Calculated properties

Ag₄SiCS₆ [Pm] was studied in r²SCAN, where its E_onset (α = 10 μm⁻¹) equals 2.326 eV, its spectral reflectance at 589 nm equals 26.95 %, its real refractive index (589 nm) equals 3.145, its optical extinction coefficient at a wavelength of 589 nm equals 0.205, its real refractive index (193 nm) equals 1.762 and its optical extinction coefficient at a wavelength of 193 nm equals 1.498.
Within GGA-PBEsol, CaMnAs₂ (calcium manganese arsenide) [I4/mmm] (pressurized to 1.5 GPa) is found to have a lattice parameter a of 3.852 Å, a lattice constant c of 20.45 Å, a mass density of 5.360 g cm⁻³, a mean nearest-neighbour (NN) spacing of 2.651 Å and an average of the 8 shortest interatomic distances from the Ca site of 3.014 Å.
Within SCAN, ordered Sr₀.₅Ca₀.₅Pt₃Ga₂ [P6/mmm] (remark: doubtful) is found to have an electronic DOS in a window of about ±0.4 eV centered on the Fermi energy of 0.237 states/eV per atom.
BaAuF₅ (barium gold fluoride) [P1̄] was studied in rVV10 (remark: doubtful: it includes the strain energy of another functional's geometry), where its ΔH_f equals -2.4 eV per atom.
Within GGA-PBEsol, RbGeBi [P6₃mc] (shear strain of +3.6% between the [11̄00] and [0001] directions) is found to have a strain energy of 1.899 meV per atom and a τ_shear of 0.475 GPa.
Within RPA@r2SCAN, Cr₄CN [I4̄m2] is found to have a ΔH_f of -0.2 eV per atom.
HgTe (mercury telluride) [P6₃/mmc] was studied in HSE (remark: doubtful), where its mean magnitude of the group velocity on the Fermi surface equals 3.088 10⁵ m/s.
CmCl₃ [P6₃/m] was studied in mTASK, where its calculated band-gap energy equals 5.3 eV.
NiWO4 [P2/c] (spins parallel) was studied in GGA-PBEsol, where its lattice parameter a equals 4.530 Å, its b lattice parameter equals 5.624 Å, its lattice constant c equals 4.893 Å, its mass density equals 8.166 g cm⁻³ and its mean nearest-neighbour (NN) spacing equals 1.878 Å. In experiments on NiWO4 (P2/c), a = 4.599, b = 5.664, c = 4.91 Å (powder X-ray diffraction, on the paper's own axes).
Within r²SCAN, the Ta-Pd-Au compound TaPd₂Au [I4/mmm] is found to have an electronic DOS in a window of about ±0.2 eV centered on the Fermi energy of 0.596 states/eV per atom, a mean magnitude of the group velocity on the Fermi surface of 3.588 10⁵ m/s, a Voigt–Reuss–Hill shear modulus of 77.30 GPa, a Young's modulus (Voigt–Reuss–Hill average) of 207.8 GPa, an elastic modulus C11 of 281.0 GPa and an elastic modulus C12 of 211.4 GPa.
Within r2SCAN+D3(BJ), ordered MoReS₀.₅Se₃.₅ [Cm] (uniaxial strain ε = +1.6% along [001]) is found to have an electronic DOS in a window of about ±0.4 eV centered on the Fermi energy of 0.176 states/eV per atom, a strain energy of 2.206 meV per atom and an applied uniaxial stress (σ > 0 for tension) of 2.215 GPa.
ScCaRaPO₆ [F4̄3m] (using the RaCaScSbO₆ cell parameters) was studied in HSE (remark: doubtful), where its orientationally averaged effective hole mass (harmonic average) equals 1.526 m_e.
Mo₂PrSi₂C [P4/mmm] was studied in r2SCAN+rVV10, where its electronic DOS in a window of about ±0.2 eV centered on the Fermi energy equals 0.459 states/eV per atom.
Pb₃ZrTi₂O₉ (lead zirconium titanium oxide) [P4/mmm] was studied in HSE, where its calculated band-gap energy equals 2.8 eV.
NpS (neptunium sulfide) [Fm3̄m] (+2.4% equibiaxial strain in (001)) was studied in SevenNet-0 (machine-learned potential) (remark: without LO-TO splitting), where its highest optical phonon frequency at Γ equals 219 cm^-1.
Within LDA, C₆H₇IO₃ [P1] (remark: doubtful: it includes the strain energy of another functional's geometry) is found to have a ΔH_f of -0.3 eV per atom.
Within LDA, ZrGe (zirconium germanide) [Pnma] (pressurized to 8 GPa) is found to have an average volume per atom of 17 Å3/atom.
the Rh-Co compound RhCo₆ [C2/m] was studied in TM, where its electronic DOS in a window of about ±0.2 eV centered on the Fermi energy equals 1.055 states/eV per atom, its spin polarization near the Fermi level equals -68.10 % and its maximum local spin moment equals 1.802 μB.
Within OFR2, Co₃Si (cobalt silicide) [P6₃/mmc] (remark: doubtful: it includes the strain energy of another functional's geometry) is found to have a ΔH_f of -0.2 eV per atom.
Within GGA-PBEsol, La2Dy2Ge2O [I4/mmm] is found to have a ΔH_f of -1.5 eV per atom.
Within r2SCAN+SOC, VWB₄ (vanadium tungsten boride) [Pmmm] (uniaxial strain ε = +2% along [100]) is found to have an average volume per atom of 8 Å3/atom.
AgCl (silver chloride) [R3m] was studied in HLE17, where its calculated minimum vertical band gap equals 3.201 eV. In experiments on AgCl (Fm-3m), the smallest direct gap is 5.15 eV.
BaCaZn2 [R3m] was studied in LDA, where its calculated band-gap energy equals 0.0 eV.
CH₃Br [P2₁/c] (using the CH₃Cl cell parameters) was studied in HSEsol, where its calculated minimum vertical band gap equals 5.774 eV and its orientationally averaged effective hole mass (harmonic average) equals 2.435 m_e.
Within r²SCAN, the Ba-Pt-Ni compound Ba₂PtNi₃ [R3̄m] (uniaxial strain ε = +2% along [0001]) is found to have a lattice parameter a of 5.411 Å, a lattice constant c of 13.37 Å, a mass density of 9.491 g cm⁻³, a mean nearest-neighbour (NN) spacing of 2.864 Å, a minimum distance from Ba to its nearest neighbors of 3.173 Å and a distance from Ba to its farthest first-shell neighbor of 3.325 Å.
Within LDA, the Mn-Ni-In compound MnNi₅In₄ [P4/mmm] is found to have an electronic DOS in a window of about ±0.2 eV centered on the Fermi energy of 0.547 states/eV per atom, a spin polarization near the Fermi level of -2.61 % and a maximum local spin moment of 3.187 μB.
the Cu-Mo compound CuMo₈ [I4/mmm] was studied in GGA-PBEsol, where its average volume per atom equals 15 Å3/atom.
Ag₂LaSbO₂Se₂ [P4mm] was studied in rVV10, where its calculated band-gap energy equals 0.0 eV.
Cd4HgS4Te [Cm] (-1.6% biaxial strain in the (001) plane) was studied in HSE, where its calculated band-gap energy equals 0.9 eV.
CaV₃O₈ (calcium vanadium oxide) [C2/m] was studied in MS0 (remark: doubtful: it includes the strain energy of another functional's geometry), where its ΔH_f equals -2.7 eV per atom.
Rh₃Zn₂Sb (rhodium zinc antimonide) [P3̄m1] (uniaxial strain ε = -1.6% along [112̄0]) was studied in r²SCAN, where its average volume per atom equals 15 Å3/atom.
BaInAlF₆ (barium indium aluminum fluoride) [P312] was studied in GGA-PBEsol, where its CBM effective mass equals 0.93 m_e.